Task: estimate the rVV10 result for Zr<sub>2</sub>TiS<sub>5</sub>Se in Cm (remark: doubtful).
Answer: electron effective mass 0.68 m_e

Q: What does PBEsol give for Mn<sub>2</sub>FeGe in F-43m (remark: doubtful)?
A: The volume is 11.2 Å³/atom.

Q: What does HSE06 give for Heusler TaRu<sub>2</sub>Al (remark: doubtful)?
A: The calculated electronic band gap is 0.45 eV.

Q: What does PBEsol give for Ba2Sr3Pd in Immm (-1.6% biaxial strain in the (001) plane)?
A: The density of states within about 0.2 eV of the Fermi energy is 0.951 states/eV per atom, the energy relative to the unstrained structure is 2.493 meV atom⁻¹ and the half-trace of the in-plane stress tensor (compression negative) is -0.550 GPa.

Q: What does AM05 give for PtCdAgZn in P4mm?
A: The calculated electronic band gap is 0.00 eV.

Task: estimate the DD-r2SCANH+SOC result for CaWO4 in I41/a.
Answer: calculated electronic band gap 6.99 eV

Task: estimate the SevenNet-l3i5 (machine-learned potential) result for La<sub>3</sub>AsO<sub>6</sub> in R-3.
Answer: C44 34.47 GPa, maximum phonon frequency at Γ (simulation cell) 471.1 cm-1, Poisson's ratio from the Hill-averaged bulk and shear moduli 0.357, aggregate compressional wave velocity V<sub>P</sub> 5.095 km s⁻¹, polycrystalline shear wave velocity 2.405 km s⁻¹ and elastic-constant Debye temperature T<sub>D</sub> 313.6 K

Task: estimate the HSE06 result for K2In2PbSn in P4mm.
Answer: volume 34.6 Å³/atom

Q: What does TASK give for ZrTiAu in I4mm?
A: The calculated electronic band gap is 0.00 eV.

Task: estimate the PBEsol result for TiPtHg in P4/nmm (+2.4% shear strain between [100] and [001]).
Answer: density of states within about 0.2 eV of the Fermi energy 0.915 states/eV per atom, energy relative to the unstrained structure 1.449 meV atom⁻¹ and σ<sub>shear</sub> 1.132 GPa

Q: What does r2SCAN+SOC give for TiPd<sub>4</sub> in I4/m?
A: The density of states within about 0.4 eV of the Fermi energy is 0.826 states/eV per atom.

Task: estimate the PBE0 result for Li2AcAlTe3S in Cm, No. 8.
Answer: calculated electronic band gap 2.87 eV

Task: estimate the HSE06 result for Sr<sub>2</sub>Ag in I4/mmm.
Answer: calculated electronic band gap 0.00 eV

Task: estimate the HSE06 result for CsAg<sub>2</sub>Bi in Pmmn (on the lattice of CsNa2Bi).
Answer: calculated electronic band gap 0.00 eV

Task: estimate the PBEsol result for CaTl<sub>2</sub>Te<sub>4</sub> in Cccm.
Answer: volume 33.4 Å³/atom

Q: What does PBEsol give for NbRh<sub>2</sub> in Cmcm (on the lattice of WRh2)?
A: The density of states within about 0.2 eV of the Fermi energy is 0.942 states/eV per atom.

Q: What does WC give for BaPtSO<sub>6</sub> in P312?
A: The calculated electronic band gap is 2.12 eV.

Task: estimate the SevenNet-0 (machine-learned potential) result for trigonal BaSi<sub>2</sub> (+1.5% biaxial strain in the (10-10) plane, other dimensions held) (remark: without LO-TO splitting).
Answer: highest Γ-point phonon frequency 258 cm-1
When BaSi2 (orthorhombic, Pnma) is measured, the highest zone-centre phonon is 486 cm⁻¹ (film, Raman microscopy).

Task: estimate the HSE06+D3(BJ) result for TlGaSSe in P6<sub>3</sub>mc.
Answer: incompressibility 36 GPa

Q: What does SG4 give for CdSb2 in I4122?
A: The volume is 30.2 Å³/atom.

Task: estimate the r2SCAN result for MgRhPtAu in Pmmm (remark: without LO-TO splitting).
Answer: highest Γ-point phonon frequency 266 cm-1

Q: What does r2SCAN give for V<sub>8</sub>CrW<sub>3</sub> in C2/m?
A: The incompressibility is 229 GPa.

Task: estimate the r2SCAN result for Na<sub>2</sub>PdS<sub>2</sub> in Cmc2<sub>1</sub>.
Answer: formation energy -1.01 eV atom⁻¹

Q: What does PET-OMat-S (machine-learned potential) give for CoIr<sub>3</sub>Ni in Cm?
A: The incompressibility is 245 GPa.